| Compound | Symmetry | Case | Method | Remark | Result | lab value |
|---|---|---|---|---|---|---|
| gadolinium digermanate (110) | C2/m | 5.5 Å thick layer | HSEsol | doubtful: it includes the strain energy of another functional's geometry | surface energy 1.1 J/m² | - |
| CsRbPuO2Br4 | Cm | - | MACE-MPA-0 (machine-learned potential) | - | shear modulus (Hill average) 5.24 GPa; Young's modulus (Hill average) 13.78 GPa; highest zone-centre vibration of the computed cell 1007 cm⁻¹; Poisson's ratio (Hill average) 0.314; longitudinal speed of sound in a polycrystal 2.173 km/s; transverse speed of sound in a polycrystal 1.132 km/s | - |
| Mo2CoNi2Si4 | Imm2 | - | DFT-r2SCAN | - | energy of formation -0.1 eV per atom | - |
| BaAu2VSe4 (001) | I222 | 8.3 Å thick layer | DFT-r2SCAN | - | net moment 0.1 μB per atom | - |
| MgTi4InN2 | P-6m2 | (11-20) surface, 7.6 Å film | r2SCAN+D3(BJ)-ATM | doubtful: it includes the strain energy of another functional's geometry | surface energy 2.2 J/m² | - |
| Y3ScAg2 (110) | P4/mmm | 10.1 Å thick layer | DFT-r2SCAN | - | surface energy 1.0 J/m² | - |
| Li2ZnGeS4 | Pc | substitutional In impurity at the Ge site, substitution level 1/4 | PET-OMat-S+D3(BJ) (machine-learned potential) | - | substitution energy 0.7 eV | - |
| yttrium vanadate | I4_1/amd | substitutional H impurity at the O site, substitution level 1/24 | DFT-PBEsol | - | lattice constant a 7.105 Å; lattice constant c 6.253 Å; mean distance from the doped site to its nearest neighbour 1.719 Å; change in volume per atom 0.007 % | - |
| YZrN2 | P4/mmm | neutral vacancy on the Y sublattice, 32-atom cell, chemical potentials of the pure elements | DFT (LDA) | - | defect formation energy 5.4 eV | - |
| WTiSiGe3 (100) | C2 | 8.4 Å thick layer | r2SCAN+SOC | doubtful: it includes the strain energy of another functional's geometry | surface energy 1.4 J/m² | - |
| MnZn2WO6 | R3 | Bi substituting for Mn, 1 in 4 | DFT-HSE06 | not the ground state | calculated widest gap near the Fermi level 1.728 eV; calculated gap between filled and empty levels 0.408 eV; net spin moment of the cell 14 μB; largest spin moment on one atom 4.551 μB | - |
| Ta4Nb4AsP7 | Cm | neutral vacancy on the Nb sublattice (site 4 of 4), 32-atom cell, chemical potentials of the pure elements | DFT (LDA) | doubtful: it includes the strain energy of another functional's geometry | defect formation energy 4.9 eV | - |
| InAlAsSb | Pmn21 | (110) surface, 11.2 Å film | DFT-HSE06 | - | surface energy 0.5 J/m² | - |
| Ir4CuGa3 | I4/mmm | - | DFT-HSE06 | - | density of states within about 0.4 eV of the Fermi level 0.223 states/eV per atom | - |
| ordered Sn0.4Si0.6 | Cm | substitutional As impurity at the Sn site (site 1 of 4), substitution level 1/12 | HSE03 | - | density of states within about 0.4 eV of the Fermi level 0.175 states/eV per atom | - |
| CuTiGe | Pnma | substitutional As impurity at the Ge site, 12.5% As-doped | DFT-r2SCAN | - | density of states within about 0.4 eV of the Fermi level 0.603 states/eV per atom | - |
| CaLaAgSi3 | Fmmm | neutral Si self-interstitial, calculated in a cell of 24 atoms | r2SCAN+SOC | - | density of states within about 0.4 eV of the Fermi level 0.369 states/eV per atom | - |
| dicopper tin trisulfide (010) | Imm2 | 22.8 Å thick layer | DFT-HSE06 | - | ionization potential 5.4 eV | Cu2SnS3 (Cc): ionisation energy 5.18 eV (powder, photoemission yield spectroscopy) |
| Mn3Sb | - | thin film exposing the (111) face, ~9 Å thick, outermost Mn replaced by Rh | DFT (LDA) | - | density of states within about 0.2 eV of the Fermi level 0.997 states/eV per atom; spin polarisation near the Fermi level 6.55 %; largest spin moment on one atom 2.062 μB | - |
| Zr4FeCo | I422 | neutral vacancy on the Zr sublattice, 24-atom cell, chemical potentials of the pure elements | DFT-PBEsol | - | defect formation energy 3.0 eV | - |
| Ti2Zn5Si | Pbam | - | DFT-r2SCAN | - | energy of formation -0.3 eV per atom | - |
| Ti2Se3 (10-11) | R-3c | 7.8 Å thick layer | DFT-HSE06 | - | calculated smallest direct gap 0.635 eV | - |
| Zr2Ti2C3N (11-20) | R-3m | 4.7 Å thick layer | DFT (LDA) | doubtful: it includes the strain energy of another functional's geometry | surface energy 3.7 J/m² | - |
| CaPdAs2 | P2_1/m | neutral vacancy on the Ca sublattice, 32-atom cell, chemical potentials of the pure elements | r2SCAN+SOC | doubtful: it includes the strain energy of another functional's geometry | defect formation energy 3.6 eV | - |